First-principles data

Mg2CdHg3O6 [C2/m, #12] was studied in HSE06, where its computed minimum direct energy gap equals 3.141 eV and its directionally averaged hole effective mass (harmonic mean) equals 1.569 m_e.
YScTl2Se4 [P2/m] was studied in TASK, where its computed minimum direct energy gap equals 1.721 eV.
SnSSe [P63mc, #186] (+2% biaxial strain in the (0001) plane) was studied in HSE06, where its computed minimum direct energy gap equals 1.673 eV.
Within HSE12, Ca2BiInS5 [Cmc21, #36] (at 2 GPa) is found to have a computed minimum direct energy gap of 3.086 eV.
Within HSE06, ilmenite-type MgGeO3 [R-3, #148] (-1.5% uniaxial strain along [1-100], other dimensions held) is found to have a computed minimum direct energy gap of 6.309 eV, an E_strained − E_unstrained of 2.937 meV/atom and a uniaxial tensile stress (negative in compression) of -6.055 GPa. In experiments on unstrained MgGeO3 (Pbca), the optical gap is 5.68 eV (polycrystal, 295 K, diffuse reflectance).
Within HSE06, chalcopyrite ZnSnP2 [I-42d] (+1% biaxial strain in the (110) plane) is found to have a computed minimum direct energy gap of 1.566 eV, an E_strained − E_unstrained of 2.109 meV/atom and a mean in-plane stress σ∥ (positive = tensile) of 1.531 GPa. When unstrained ZnSnP2 (chalcopyrite, I-42d) is measured, the band gap is 1.45 eV.
Within HSE06, theta-Al2O3 (+2.25% shear strain between [100] and [010]) is found to have a computed minimum direct energy gap of 6.882 eV, a directionally averaged hole effective mass (harmonic mean) of 4.229 m_e, an E_strained − E_unstrained of 1.934 meV/atom and a σ_shear of 2.975 GPa. Measurements on unstrained Al2O3 (hR10, R-3c) find a band gap of 8.7 eV (ceramic, >99% purity).
KAgO2 [C2/m, #12] was studied in vdW-DF2, where its computed minimum direct energy gap equals 0.929 eV.
SiGe [P-6m2] was studied in GW (G0W0 from r²SCAN), where its computed minimum direct energy gap equals 1.441 eV.
Within r²SCAN-L, InNbO4 [P2/c, #13] is found to have a computed minimum direct energy gap of 3.516 eV.
palmierite-type Ba3V2O8 (-1% biaxial strain in the (0001) plane) was studied in evGW@r²SCAN, where its computed minimum direct energy gap equals 7.431 eV. In the lab, unstrained Ba3V2O8 (R-3m) shows a band gap of 3.8 eV (powder, diffuse reflectance).
IrSBr [Pmmn, #59] was studied in HSE06+D3(BJ), where its computed minimum direct energy gap equals 1.163 eV.
Within M06-SX, PbCd3S3Se [R3m] is found to have a computed minimum direct energy gap of 1.901 eV.
Within HSE06, KSbSeTe [R3m, #160] is found to have a computed minimum direct energy gap of 1.811 eV.
Within DD-RSH-CAM, C9H8ClNO3 [P-1, #2] (at 1.5 GPa) is found to have a computed minimum direct energy gap of 6.086 eV.
Within r²SCAN, Ba3ZrTi2O9 [Pmm2] (+2% biaxial strain in the (010) plane) is found to have a computed minimum direct energy gap of 3.039 eV.
Within HSEsol, RbPbRhF6 [F-43m, #216] (at 4 GPa) is found to have a computed minimum direct energy gap of 4.135 eV.
Within r²SCAN, Ag2ScAlSTe3 [P1, #1] (on the lattice of Ag2AlGaSTe3) is found to have a computed minimum direct energy gap of 1.877 eV.
hexagonal GaP (+1.5% shear strain between [1-100] and [0001]) was studied in B1WC, where its computed minimum direct energy gap equals 2.189 eV. Experiment gives GaP (P63mc) a band gap of 2.19 eV (nanostructure, film, 10 K, photoluminescence excitation).
PPbF7 [P-1, #2] was studied in HSE06, where its computed minimum direct energy gap equals 7.220 eV.
Y2ZnHfO6 [C2/m, #12] was studied in MGGAC, where its computed minimum direct energy gap equals 4.841 eV.
BaSrSnO4 [Cmc21, #36] was studied in HSE06, where its computed minimum direct energy gap equals 4.533 eV.
Within LAK, ordered Cs0.5K0.5GeP [P3m1, #156] is found to have a computed minimum direct energy gap of 0.895 eV.
C18H10Cl2O2Te2 [P-1, #2] was studied in r²SCAN0, where its computed minimum direct energy gap equals 2.305 eV.